How well do first-principles methods describe Tl2UTe2O8 (P-1)?

### Volume
| source | value | notes |
|---|---|---|
| DFT-r2SCAN | 18.75 Å³/atom | calculated |
| expt. | 18.12 Å³/atom | diffraction |